DFT results

DFT-PBEsol gives ordered LuTe0.5S0.5 (space group R3m) a V/N of 22 A^3/atom.
DFT (LDA) predicts that Se2Sr3Te (space group P-3m1) has an average electron effective mass of 0.35 m₀.
HISS+SOC predicts that ordered Sr0.5Ca0.5I2 (space group P2/m) (-2% (100) biaxial strain) has a computed smallest direct gap of 4.783 eV.
r2SCAN+rVV10 gives delafossite CoO2Pd (space group R-3m) (at 5 GPa) a DOS near E_F (about ±0.2 eV) of 0.112 states/eV per atom, a Drude ħω_p (rms average over x, y and z) of 3.920 eV, an intraband plasma frequency ω_p (E ∥ ab) of 4.798 eV, a (ρλ)_avg over directions of 22.82 10⁻¹⁶ Ω m², an ab-plane ρ × λ of 15.23 10⁻¹⁶ Ω m² and a ρ_0 × λ (∥ c) of 5964 10⁻¹⁶ Ω m². In the lab, CoO2Pd (R-3m) at ambient pressure shows a plasma energy of 4.09 eV (single crystal, in the basal plane, Drude fit to the optical conductivity).
DFT-HSE06 predicts that Ni2PtRuSi2 (space group P4mm) has a DOS near E_F (about ±0.4 eV) of 0.407 states/eV per atom.
DFT-PBEsol gives CdGeO5Sn (space group C2/c) a lowest zone-center optical phonon frequency (negative if imaginary) of 17.17 cm-1, an average ε_∞ of 4.281 and a mean long-wavelength refractive index of 2.069.
DFT-HSE06 predicts that InSnTi6 (space group P-6m2) has a V/N of 18 A^3/atom.
MACE-MPA-0+D3(BJ) (machine-learned potential) gives half-Heusler BiRhZr a lowest zone-center optical phonon frequency (negative if imaginary) of 160.4 cm-1.
DFT-PBEsol predicts that zinc blende magnesium telluride has a static dielectric constant κ of 8. In experiments on MgTe (β, wurtzite, P63mc), the static permittivity is 6.1.
PET-OMat-S (machine-learned potential) gives ordered Hf0.5Zr0.5TiP (space group I4mm) a C44 of 103.0 GPa, a Poisson's ratio (Voigt–Reuss–Hill average) of 0.242, a longitudinal sound velocity v_l (polycrystalline) of 6.191 km s⁻¹, a polycrystalline shear wave velocity of 3.613 km s⁻¹ and a Debye temperature derived from elastic moduli of 470.6 K.
rVV10 predicts that Pt3TeS2Se3 (space group Cm) (-3% uniaxial strain along [010]) (remark: without LO-TO splitting) has a highest Γ-point phonon frequency of 293 cm-1.
DFT-r2SCAN gives vanadium aluminum carbide (space group R-3m) a V/N of 12 A^3/atom.
DFT-HSE06 gives LiNbO3-type magnesium titanate a computed smallest direct gap of 5.356 eV and a direction-averaged hole mass m_h (harmonic mean) of 1.899 m₀. In experiments on MgTiO3 (R-3), the band gap is 3.7 eV (298 K).
DFT-r2SCAN predicts that Li2MoOF5 (space group Cm) has a maximum spin magnetic moment on a single atom of 0.537 Bohr magnetons.
LAK gives Br5ClCsLiTe (space group P1) an average electron effective mass of 1.59 m₀.
rVV10 gives WTiMo2S8 (space group P-6m2) a C33 of 55.77 GPa, a C44 of 10.51 GPa and a Poisson's ratio (Voigt–Reuss–Hill average) of 0.265.